Within GGA-PBEsol, orthorhombic V₅C₆ (No. 65) is found to have a mean atomic volume of 8 A^3/atom.
Within GGA-PBEsol, tetragonal Rb₃OsO₄ (No. 139) is found to have a mean atomic volume of 20 A^3/atom.
orthorhombic ordered Hf₁.₅Ti₀.₅Ir₃ (No. 38) was studied in LDA, where its N(E) within ~0.2 eV of EF equals 0.781 states/eV per atom.
Within PET-MAD-S 1.6 (machine-learned potential), tetragonal Cr₅B₃ (No. 140) (+1.5% (001) biaxial strain) is found to have a mean atomic volume of 9 A^3/atom. As measured, unstrained Cr5B3 (I4/mcm) has a volume of 9.91 Å³/atom (diffraction).
Within r2SCAN+rVV10, tetragonal Sr₂Ti₂P₂OF₂ (No. 139) is found to have a computed bandgap of 0.0 eV.
Within HSE, rhombohedral BaIrRh₂In₄ (No. 166) is found to have a lowest ω_opt(Γ) (< 0 if imaginary) of 67.65 cm⁻¹.
Within LDA, NaAuS2 (Cmcm) (remark: doubtful: it includes the strain energy of another functional's geometry) is found to have an enthalpy of formation of -0.5 eV atom⁻¹.
brownmillerite Sr2In2O5 (Ima2) (-1.6% biaxial strain in the (100) plane) was studied in GGA-PBEsol, where its mean atomic volume equals 15 A^3/atom. Experimentally, unstrained Sr2In2O5 (Ima2) has a volume of 15.46 Å³/atom (diffraction).